- Nb₃W₅ (Im3̄m, no. 229), -3.6% biaxial strain in the (001) plane: DFT-HSE06 density of electronic states g(E) within roughly 0.2 eV on either side of the Fermi level 0.387 states/eV per atom, strain energy per atom 64.88 meV per atom, ⟨σ∥⟩ (tension positive) -18.92 GPa
- MoAl₄ (I4/m, no. 87): DFT-PBEsol wavenumber of the lowest-lying optical phonon at the Brillouin zone centre (negative if imaginary) 200.1 cm⁻¹
- beta-W, -1.5% uniaxial strain along [110]: DFT-PBEsol (remark: doubtful) density of electronic states g(E) within roughly 0.2 eV on either side of the Fermi level 0.368 states/eV per atom
- Ti₂PdNi₃Al₂ (P3m1, no. 156): PET-OMat-S (machine-learned potential) wavenumber of the lowest-lying optical phonon at the Brillouin zone centre (negative if imaginary) 87.61 cm⁻¹
- CrTiNbN₃ (P3m1, no. 156): SevenNet-0 (machine-learned potential) cell volume per atom 9.9 Å³ per atom
- ZnCd₄S₄Se (P1, no. 1), -1.5% uniaxial strain along [010], other dimensions held: DFT-r2SCAN strain energy per atom 1.977 meV per atom, uniaxial stress (tension positive) -1.428 GPa
- Heusler MnPd₂In, +2% biaxial strain in the (001) plane: DFT-HSE06 density of electronic states g(E) within roughly 0.2 eV on either side of the Fermi level 0.347 states/eV per atom, spin polarisation of the electronic states near the Fermi level -18.73 %, maximum spin magnetic moment on a single atom 4.483 μB [measured: unstrained MnPd2In (Fm-3m): ordered moment 4.3 μB (powder, for Mn, neutron diffraction)]
- Ga₂O₃ (C2/m, no. 12): DFT-PBEsol (remark: doubtful) hole effective mass mh* harmonically averaged over directions 1.901 m₀
- TlCu₇O₄ (C2/m, no. 12): DFT-r2SCAN average nearest-neighbor distance at the 2-coordinate Tl site 2.688 Å
- KBe4As3 (P4/mmm): GW (G0W0@HSE06) computed Eg^dir 1.828 eV
- CIF₃ (Cmc2₁, no. 36): rev-vdW-DF2 cell volume per atom 20.4 Å³ per atom
- MoCo5Al2 (R-3m): r2SCAN+rVV10 (remark: doubtful: it includes the strain energy of another functional's geometry) formation enthalpy -0.22 eV/atom
- AgInSeTe (R3m, no. 160): DFT-r2SCAN formation enthalpy -0.35 eV/atom
- RbCrTeO₆ (P312, no. 149), at 5 GPa: DFT-PBEsol volume strain εV -9.666 %
- Sr₂Fe₄GeP₃ (Amm2, no. 38): r2SCAN+rVV10 computed VBM–CBM gap 0.00 eV
- MnNi3 (I4/mmm): DFT-HSE06 (remark: doubtful: it includes the strain energy of another functional's geometry) formation enthalpy -0.17 eV/atom
- Al3N2As (R32): HISS computed VBM–CBM gap 3.00 eV
- Hf₃SnSe₇Te (P3m1, no. 156): r2SCAN+rVV10 cell volume per atom 26.3 Å³ per atom
- Mg₂MnWO₆ (P2₁/c, no. 14), spins ferromagnetic: PBEsol+U magnetic moment per atom 0.50 Bohr magnetons per atom
- cotunnite (PbCl2) (Pnma): DFT-PBEsol (remark: doubtful) me* 0.59 m₀
- In₄AlP₄Sb (Imm2, no. 44): DFT (LDA) cell volume per atom 25.6 Å³ per atom
- ZrScCu (P4/nmm, no. 129): DFT-r2SCAN mass per unit volume 5.643 g/cc, mean nearest-neighbor separation 2.822 Å, lattice constant a 3.191 Å, c-axis length 11.54 Å, average nearest-neighbor distance at the 8-coordinate Sc site 2.996 Å
- Ta2Si (I4/mcm), +2.4% uniaxial strain along [110], other dimensions held: DFT-r2SCAN density of electronic states g(E) within roughly 0.2 eV on either side of the Fermi level 0.499 states/eV per atom, strain energy per atom 11.05 meV per atom, uniaxial stress (tension positive) 8.976 GPa
- CuPdTi2 (Pm): EAM (force field) Hill-averaged shear modulus GH 30.83 GPa, Young's modulus E in the Hill approximation 85.23 GPa, polycrystalline Poisson's ratio ν (Hill average) 0.382, polycrystalline longitudinal sound velocity 4.818 km s⁻¹, transverse sound velocity vt of the polycrystalline aggregate 2.104 km s⁻¹, Debye temperature derived from elastic moduli 281.7 K